Q: What does r²SCAN give for TiNbVSi6 (P2)?
A: The atomic volume is 13.7 Å³ per atom.

Task: estimate the PET-OMAD-S (machine-learned potential) result for K2Zn3P2I2 (Ima2) (remark: doubtful).
Answer: atomic volume 28.0 Å³ per atom

Task: estimate the SCAN result for double perovskite Ba2MgWO6 (-4.5% uniaxial deformation along [001]).
Answer: atomic volume 13.1 Å³ per atom
In experiments on unstrained Ba2MgWO6 (Fm-3m), the volume is 13.32 Å³/atom (diffraction).

Task: estimate the GGA-PBE result for Mg3Zn4O7 (R3m).
Answer: atomic volume 12.3 Å³ per atom